Simulation summary

* cubic CoRu2Sb in #225, (111) in-plane biaxial strain of +3%, no out-of-plane cell relaxation: r²SCAN+rVV10 density of states N(E) averaged over approximately EF ± 0.2 eV 0.919 states/eV per atom, mean carrier speed at the Fermi energy 2.571 10⁵ m/s, spin polarization around the Fermi energy -19.14 %, largest atomic spin magnetic moment 2.037 μ_B, μ_orb of the most magnetic element 0.104 μ_B, strain-induced change in total energy 39.75 meV/atom
* A15 Nb3Si in Pm-3n: DFT (LDA) density of states N(E) averaged over approximately EF ± 0.2 eV 1.279 states/eV per atom
* Mg3Zn3S5Se in P1: DFT (r2SCAN) average electron effective mass 0.23 m_0
* hexagonal Ta4ZnPbC2 in #187: DFT (r2SCAN) crystallographic density Dx 13.86 g/cm3, mean NN distance 2.372 angstrom, lattice parameter along the a axis 3.186 angstrom, c lattice constant 13.91 angstrom, average distance from the Pb site to its 12 nearest neighbors 3.119 angstrom
* rhombohedral Cd4ZnO5 in #160, at 8 gigapascals: hybrid DFT (HSE06) theoretical band gap Eg 1.01 eV [measured: Cd0.8Zn0.2O (alloy, Fm-3m): optical gap 2.52 eV (film, Optical gap)]
* La2NiO4 in I4/mmm, +4.5% uniaxial strain along [001], other dimensions held: DFT (r2SCAN) (remark: not the ground state) density of states N(E) averaged over approximately EF ± 0.2 eV 0.110 states/eV per atom, spin polarization around the Fermi energy -48.98 %, largest atomic spin magnetic moment 1.661 μ_B, uniaxial normal stress (compression negative) 11.15 GPa [measured: unstrained La2NiO4 (P42/ncm): ordered moment 1.7 μB (for Ni, roughly)]
* monoclinic Ba2SnTe3 in #15, at 4.5 gigapascals: DFT (LDA) average volume per atom 34.2 Å³/atom
* orthorhombic CdHg2S2Se in #36, at 4.5 gigapascals: B3LYP theoretical band gap Eg 1.26 eV
* orthorhombic SrPdFeAl5 in #44: DFT (PBEsol) minimum optical phonon frequency ω_min at the Γ point (imaginary modes negative) 91.13 1/cm
* VTiTaB3 in Imm2: DFT (PBEsol) average volume per atom 10.9 Å³/atom
* monoclinic La4Y2C3Se3 in #12: hybrid DFT (HSE06) enthalpy of formation -1.22 eV atom⁻¹
* tetragonal SrCu2Se4 in #88: HSE03 theoretical band gap Eg 0.00 eV
* orthorhombic V3Co4Ge4 in #71: PET-OMat-S (machine-learned potential) minimum optical phonon frequency ω_min at the Γ point (imaginary modes negative) -63.78 1/cm
* rhombohedral Ba2BiTaO6 in #148, at 4 gigapascals: evGW0@PBEsol threshold energy for strong absorption (10 per micrometer) 4.226 eV, 589 nm reflectivity 14.80 %, index of refraction at 589 nm 2.250, k (589 nm) 0.000, index of refraction at 193 nm 2.786, k (193 nm) 1.251
* monoclinic NaGaCl3Br in #9: DFT (r2SCAN) enthalpy of formation -1.55 eV atom⁻¹
* rhombohedral NbMo2Ni in #166: PET-OMat-S (machine-learned potential) average volume per atom 15.5 Å³/atom
* ScZr2As in Cmcm: DFT (PBEsol) enthalpy of formation -0.76 eV atom⁻¹
* orthorhombic AgPS in #62, applied [010]–[100] shear of +4.5%: DFT (r2SCAN) strain-induced change in total energy 0.638 meV/atom, shearing stress (τ) 0.214 GPa
* orthorhombic MnPbSb2O8 in #65: rMS-RPBEl total magnetic moment per atom 0.29 Bohr magnetons per atom
* tetragonal HfIr5Al4 in #123: TPSS enthalpy of formation -0.97 eV atom⁻¹
* triclinic C6H6N2O2Te in #2, at 2 gigapascals: DFT (LDA) (remark: doubtful) harmonic average of the effective mass of holes over crystal directions 1.830 m_0
* tetragonal La4O3 in #139, -0.5% (001) biaxial strain: optB88-vdW density of states N(E) averaged over approximately EF ± 0.2 eV 0.691 states/eV per atom
* tetragonal Y5LiIn4 in #123: DFT (LDA) density of states N(E) averaged over approximately EF ± 0.2 eV 0.757 states/eV per atom
* LiFeI4 in P2/m, spins alternating (100) planes: rev-vdW-DF2 (remark: doubtful: a label or description may not fit the structure that was computed) theoretical band gap Eg 0.00 eV